DFT results

Tl2CeP2S7 in P21/c; r2SCAN+D4; mean atomic volume 25.7 Å^3/atom [observed: volume 25.06 Å³/atom (175 K, diffraction)]